At the r2SCAN+U+rVV10 level, Cs3Ti2Br9 (Cmc21) shows a volume of 33.3 Å3/atom.

According to r2SCAN, AgMnSnS4 (Imma) has a volume of 21.0 Å3/atom.

At the r2SCAN level, hafnium titanium oxide (Hf2TiO6) (No. 136) shows a volume of 11.8 Å3/atom.

According to r2SCAN, Ga3Ge2O14SbSr3 (No. 150) has a volume of 13.6 Å3/atom.

At the r2SCAN level, AgHf2(PO4)3 (R-3c) shows a volume of 14.2 Å3/atom.

At the r2SCAN level, strontium calcium silver phosphide (SrCaAg2P2) (No. 164) shows a volume of 22.0 Å3/atom.

According to r2SCAN+rVV10, AuSbTe (No. 15) has a volume of 27.2 Å3/atom.

At the r2SCAN+U level, cerium(III) zirconate (No. 227) shows a volume of 14.1 Å3/atom.

At the r2SCAN level, copper magnesium oxide (Cu2Mg11O13) (No. 12) shows a volume of 9.4 Å3/atom.

At the r2SCAN level, Li2SiF6 (P321) shows a volume of 9.6 Å3/atom.

At the r2SCAN+U level, Dy2Co(SO4)2(TeO3)2 (P-1) shows a volume of 13.6 Å3/atom.

At the r2SCAN level, CuFO3V (No. 2) shows a volume of 10.9 Å3/atom.

At the r2SCAN+U level, lanthanum vanadium oxide (La11V12O36) (No. 1) shows a volume of 12.1 Å3/atom.

At the r2SCAN level, AgIr(SO4)2 (C2/m) shows a volume of 12.6 Å3/atom.

Measurements on Cl4SSm2 (C2/c) find a volume of 24.13 Å³/atom (diffraction). According to r2SCAN, Cl4SSm2 (No. 15) has a volume of 24.4 Å3/atom.

According to r2SCAN, Ba5Ir2O10 (C2221) has a volume of 16.3 Å3/atom.